When In₄Ga₂N₅As in P3m1 is calculated with PET-OMat-S (machine-learned potential), the G_VRH is 37.88 GPa, the E_VRH is 101.2 GPa, the elastic constant C11 is 153.7 GPa, the elastic constant C12 is 58.70 GPa, the elastic constant C13 is 83.77 GPa and the elastic constant C33 is 168.4 GPa.
We ran LDA on Mg2GeO4 in Fd-3m and found that its theoretical E_gap is 3.46 eV. Measurements on Mg2GeO4 (spinel, Fd-3m) find an optical gap of 5.1 eV (film, spectroscopic ellipsometry).
When Rb₂NaTlI₄ in P2/m is calculated with r²SCAN, the atomic volume is 44.7 Å³ per atom.
We ran MACE-MPA-0 (machine-learned potential) on C15 MgZn₂ and found that its atomic volume is 16.6 Å³ per atom. In the lab, MgZn2 (P63/mmc) shows a volume of 16.23 Å³/atom (diffraction).
We ran HSE on AgSnGaF₆ in P312 (P = 10 GPa) and found that its theoretical E_gap is 3.58 eV.
When LiAgAl₂Se₄ in I4̄2m is calculated with WC (remark: doubtful), the hole effective mass (harmonic mean over directions) is 0.899 m₀.
When wolframite-type GaTaO4 in P2/c is calculated with PET-OMat-S (machine-learned potential), the frequency of the lowest Γ-point optical mode (negative values denote imaginary frequencies) is 110.8 cm^-1, the Tr(κL)/3 at 300 K is 7.322 W m-1 K-1 and the κl,avg (300 K, no isotope scattering) is 7.337 W m-1 K-1.
When TlInMo₂O₈ in P3̄m1 is calculated with GGA-PBEsol, the bulk modulus B0 is 36 GPa.
We ran N12 on LiAgIn2Se3Te in P1 and found that its theoretical E_gap is 0.81 eV.
We ran OFR2 on ordered In₀.₈Al₀.₂Sb in R3m (remark: doubtful: the gap is so narrow that the bands may be inverted) and found that its hole effective mass (harmonic mean over directions) is 0.046 m₀.
We ran r²SCAN+D3(BJ)-ATM on ordered HgSe₀.₁₂₅Te₀.₈₇₅ in P4̄m2 and found that its atomic volume is 34.2 Å³ per atom.
We ran GGA-PBEsol on CsClF₂ in Pnnm and found that its hole effective mass (harmonic mean over directions) is 4.017 m₀, its G_VRH is 3.15 GPa, its E_VRH is 8.67 GPa, its Hill-averaged Poisson ratio is 0.377, its vL (polycrystal) is 2.203 km s⁻¹ and its transverse sound velocity vt of the polycrystalline aggregate is 0.980 km s⁻¹.